Simulation summary

PBE0-1/3 run on orthorhombic bismuth selenide finished: calculated lowest direct bandgap = 2.636 eV [measured: Bi2Se3 (tetradymite, R-3m): band gap 0.27 eV (298 K)]
TPSSh run on rhombohedral O6 Sc1 Y3 (space group R-3, #148), +4.5% axial strain along [0001] at fixed cross-section finished: calculated lowest direct bandgap = 5.364 eV
HSE06 run on monoclinic Ge1 O4 Sn1 (space group C2, #5) finished: calculated lowest direct bandgap = 4.311 eV
HSE06 run on triclinic Os2 S1 Sb2 Te1 (space group P-1, #2) finished: calculated lowest direct bandgap = 1.508 eV
HSE06+D3 run on C3H20N4S10 (space group Fmm2) finished: calculated lowest direct bandgap = 2.467 eV
GW (G0W0 from r²SCAN) run on cubic Br6 Ca1 Ge1 (space group Fm-3m, #225) finished: calculated lowest direct bandgap = 2.079 eV
LAK run on triclinic As3 B4 Ga1 P1 Sb1 (space group P1, #1), -1% equibiaxial strain in (100) finished: calculated lowest direct bandgap = 2.119 eV
B3PW91 run on In4Te2SeS (space group R3m) finished: calculated lowest direct bandgap = 1.218 eV
MS2 run on orthorhombic Mo1 O8 Ta2 (space group Cmm2, #35), +2.4% equibiaxial strain in (100) finished: calculated lowest direct bandgap = 1.711 eV
HSE06 run on trigonal Cd1 Pb3 Se8 Zn4 (space group P3m1, #156), in the CdHg3Zn4Se8 lattice finished: calculated lowest direct bandgap = 1.633 eV
HSE06+D3 run on Br (space group I-43m) finished: calculated lowest direct bandgap = 2.414 eV, harmonic average of the effective mass of holes over crystal directions = 2.097 m0
GLLB-SC run on rhombohedral Cd1 I6 K2 Sn1 (space group R3, #146), -1% equibiaxial strain in (0001) finished: calculated lowest direct bandgap = 2.427 eV
HSE06 run on cubic Bi4 Sn3 (space group P-43m, #215), pressurized to 2 GPa finished: calculated lowest direct bandgap = 0.497 eV
WC run on tetragonal Se4 Si1 Zr1 (space group I4_1/amd, #141) finished: calculated lowest direct bandgap = 0.872 eV
HSE06 run on hexagonal Cs1 O2 Y1 (space group P6_3/mmc, #194) finished: calculated lowest direct bandgap = 2.677 eV, optical transition energy (median) = 11.23 eV
HSEsol run on hexagonal Ag1 Sb1 Sr1 (space group P-6m2, #187), in the BaAgSb lattice finished: calculated lowest direct bandgap = 0.462 eV
RS-DDH run on trigonal O8 Pb1 S2 Zn1 (space group P-3, #147), in the BaZnS2O8 lattice finished: calculated lowest direct bandgap = 7.399 eV
HSE06 run on MgZn5S4Se2 (space group P3m1) finished: calculated lowest direct bandgap = 2.709 eV, harmonic average of the effective mass of holes over crystal directions = 0.463 m0
LDA run on monoclinic B2 O9 S2 (space group C2, #5), pressurized to 6 GPa finished: calculated lowest direct bandgap = 7.747 eV
DD-RSH-CAM run on cesium tin(IV) iodide double perovskite finished: calculated lowest direct bandgap = 1.770 eV
r2SCAN run on SnGe6Se3S2Te2 (space group Imm2), at 1 GPa (remark: doubtful: the gap is so narrow that the bands may be crossed or inverted) finished: calculated lowest direct bandgap = 0.051 eV
evGW0@r²SCAN run on tetragonal Ag2 Ca1 Se4 Sn1 (space group I-42m, #121) finished: calculated lowest direct bandgap = 1.639 eV
B1WC run on rhombohedral C1 F2 Sc2 (space group R-3m, #166) finished: calculated lowest direct bandgap = 2.414 eV
r²SCAN+D3(BJ)-ATM run on orthorhombic Br1 C1 N1 (space group Pmmn, #59), in the CIN lattice finished: calculated lowest direct bandgap = 5.593 eV
GW (G0W0 from PBEsol) run on β-lithium phosphate, -3% axial strain along [100] at fixed cross-section finished: calculated lowest direct bandgap = 9.177 eV [measured: unstrained Li3PO4 (Pnma): optical gap 8.37 eV (single crystal, 78 K, optical absorption edge at K = 100 cm-1)]
HSE06 run on orthorhombic As3 Cs1 Mg1 Zn3 (space group Pmm2, #25), in the CsCdZn3As3 lattice finished: calculated lowest direct bandgap = 0.954 eV, optical transition energy (median) = 4.406 eV
DSH run on InAlAs2 (space group P3m1) finished: calculated lowest direct bandgap = 1.433 eV
HISS+SOC run on C4H4GaI3N2 (space group P-1), -3.6% biaxial strain in the (010) plane finished: calculated lowest direct bandgap = 3.473 eV
r2SCAN run on Ag3Hg2In3Se8 (space group P-4) (remark: doubtful: the gap is so narrow that the bands may be crossed or inverted) finished: calculated lowest direct bandgap = 0.092 eV
LC-ωPBE run on Ge3Si3N8 (space group R3), -3% uniaxial strain along [0001] (remark: doubtful: the step to a band edge, which was taken from another method's bands, may not hold here) finished: calculated lowest direct bandgap = 10.55 eV
GLLB-SC run on ilmenite-type zinc metastannate (space group R-3, #148), uniaxially strained by -1% along [0001] finished: calculated lowest direct bandgap = 3.498 eV [measured: unstrained ZnSnO3 (R-3): band gap 3.7 eV (powder, optical absorption)]
SCAN0 run on monoclinic Ge1 Si5 (space group P2/c, #13) finished: calculated lowest direct bandgap = 1.843 eV